Calculated properties

r2SCAN predicts that BaCu2O3 (space group P41212) has a formation energy of -1.5 eV per atom.
r2SCAN+rVV10 predicts that Mg6O6S (space group No. 3) has a bulk modulus of 88 GPa.
r2SCAN gives UBa3O6 (space group No. 225) a formation energy of -3.1 eV per atom. Experiment gives UBa3O6 (phase not stated) a formation enthalpy of -3210.4 kJ/mol, or -3.3274 eV/atom (298.15 K, solution calorimetry).
r2SCAN gives SrTl2O4 (space group No. 62) an electronic permittivity by r2SCAN of 5.94.
r2SCAN predicts that Ni6BP2 (space group No. 174) has a density of 7.74 g/cm³, an energy above competing phases of 46 meV/atom, a cohesive energy of 4.97 eV/atom and a states at Fermi level of 0.23 per eV per atom.
r2SCAN+rVV10 gives Be2NaF5 (space group No. 150) a computed band gap of 7.6 eV.
PBE predicts that ScAg2In (space group Fm-3m) has a density of 7.93 g/cm³, an energy above competing phases of -47 meV/atom, a cohesive energy of 3.19 eV/atom and a states at Fermi level of 0.42 per eV per atom.
a learned potential, on a structure that the potential relaxed and DFT didn't gives MnZn2PI3 (space group No. 25) a volume by a learned potential, on a structure that it relaxed and DFT didn't of 29.49 Å³ per atom, a formation energy by a learned potential, on a structure that it relaxed and DFT didn't of -0.570 eV per atom and an energy above rivals by a learned potential, on a structure that it relaxed and DFT didn't of 75 meV per atom.
r2SCAN gives Fe2Co2Sr2Ba2O9 (space group No. 123) a magnetic moment of 0.0 μB per atom.
PBE gives FeNbAs (space group No. 216) a shear modulus of 95 GPa and a Young's modulus of 244 GPa.
r2SCAN predicts that MnCuO3 (space group No. 2) has a density of 5.74 g/cm³, an energy above competing phases of 11 meV/atom and a cohesive energy of 4.63 eV/atom.
r2SCAN gives Ge3VO8 (space group No. 47) a density of 5.83 g/cm³, an energy above competing phases of 11 meV/atom and a cohesive energy of 5.27 eV/atom.
r2SCAN predicts that U4BeSi3 (space group Cmc21) has a largest atomic moment of 0.92 μB, a magnetisation of 0.00 T and a size of the spin polarisation at Fermi level of 0.0 %.
r2SCAN+U gives Ti2SiO6 (space group No. 43) a density of 3.58 g/cm³ and an energy above competing phases of 139 meV/atom.
PBE gives MnK2Cl6 (space group No. 225) a volume of 27 Å³ per atom. Experiment gives MnK2Cl6 (Fm-3m) a volume of 24.92 Å³/atom (diffraction).
HSE06 gives BaGeO3 (space group P212121) a computed least direct gap of 5.58 eV and a density of 4.98 g/cm³. In experiments on BaGeO3 (hexagonal), the density is 4.73 g/cm³.